CNNbTa (P6₃mc), -0.8% (0001) biaxial strain / GGA-PBEsol / volume: 10.9 Å³ per atom
Bi₄IO₄P (C2/m), -1% (010) biaxial strain / GGA-PBEsol / volume: 19.0 Å³ per atom
ordered Sc₀.₅In₀.₅N (R-3m), +0.75% (0001) biaxial strain / PET-OMat-S+D3(BJ) (machine-learned potential) / volume: 12.1 Å³ per atom
CN₃V₄ (Pm-3m) / GFN1-xTB (tight binding) / volume: 8.4 Å³ per atom
lanthanum bismuth titanium oxide LaBiTi₂O₆ (P4/mmm) / GGA-PBE / volume: 12.6 Å³ per atom
InGaS2 (P4/mmm) / GGA-PBE / volume: 20.9 Å³ per atom
C₄PbSi₃ (P3m1) / PET-OMat-S+D3(BJ) (machine-learned potential) / volume: 12.0 Å³ per atom
orthorhombic perovskite BaO₃Pb, +2.4% (001) biaxial strain / GGA-PBE / volume: 17.1 Å³ per atom [experiment: unstrained BaO3Pb (Imma): volume = 15.44 Å³/atom (diffraction)]
sodium strontium tantalum oxide NaSrTa₂O₆ (Cmmm), -2% (001) biaxial strain / PET-OMAD-S (machine-learned potential) / volume: 12.2 Å³ per atom
ordered Cd₀.₅Hg₀.₅Se (P3m1), -1% (0001) biaxial strain / r²SCAN / volume: 29.0 Å³ per atom
scandium vanadium chromium carbide Sc₂VCrC₄ (Pmmn) / GGA-PBE / volume: 10.5 Å³ per atom
strontium calcium manganese oxide Sr₂Ca₂Mn₉O₁₇ (C2) / PBE+U / volume: 12.8 Å³ per atom
ordered Hg₀.₅Zn₀.₅S (Cm) / Stillinger-Weber (force field) / volume: 22.4 Å³ per atom
Fe-Co compound FeCo₄ (I4/mmm), [100] axis strained uniaxially by -2% / MEAM (force field) / volume: 11.2 Å³ per atom
MgCdSe2 (P3m1) / RPBE / volume: 29.4 Å³ per atom
LiTaO3 (R3c), at 12 GPa / LDA / volume: 9.5 Å³ per atom [experiment: LiTaO3 (R3c) at ambient pressure: volume = 10.56 Å³/atom (diffraction)]
Ge₄Si₃Zr (Cm) / GGA-PBE / volume: 19.0 Å³ per atom
MoRuN (I-4m2), at 8 GPa / r²SCAN / volume: 11.4 Å³ per atom
Fe-Ni compound Fe₂Ni (P-3m1), -3.6% (0001) biaxial strain / GGA-PBE / volume: 10.9 Å³ per atom
AsB₄P₂Sb (Pmm2) / GFN1-xTB (tight binding) / volume: 13.3 Å³ per atom
rocksalt InN (Fm-3m) / rSCAN / volume: 12.5 Å³ per atom [experiment: InN (P63mc): volume = 15.39 Å³/atom (diffraction)]
TiMo3N4 (C2/m) / r²SCAN / volume: 9.9 Å³ per atom
lanthanum manganese vanadium oxide La₂MnVO₆ (P4/mmm) / GGA-PBE / volume: 11.9 Å³ per atom
InGaSeTe (Fmmm), +1.5% biaxial strain in the (001) plane / GGA-PBE / volume: 29.8 Å³ per atom